compound	symmetry	experiment	functional	remark	maximum zone-center phonon frequency (no LO-TO splitting) [1/cm]
anatase TiO2	I41/amd	highest zone-centre phonon 639 cm⁻¹ (anatase, powder, Raman)	DFT-r2SCAN	without LO-TO splitting	631
SrScS2F	P4/mmm, tetragonal	-	DFT-r2SCAN	without LO-TO splitting	472
Tl2BaSnTe4	I-42m	-	r2SCAN+rVV10	has imaginary modes; without LO-TO splitting	170
HfZrRh2Sb2	R3m, rhombohedral	-	DFT-r2SCAN	without LO-TO splitting	216
LaNb2O6Cl	Pnma, orthorhombic	-	DFT-r2SCAN	has imaginary modes; without LO-TO splitting	907
SrYAuSe3	Cmcm	-	r2SCAN+rVV10	has imaginary modes; without LO-TO splitting	193
germanium monosulfide	Pmma, orthorhombic	-	r2SCAN+rVV10	has imaginary modes; without LO-TO splitting	429
Lu3AlO6	R-3	-	DFT-r2SCAN	without LO-TO splitting	665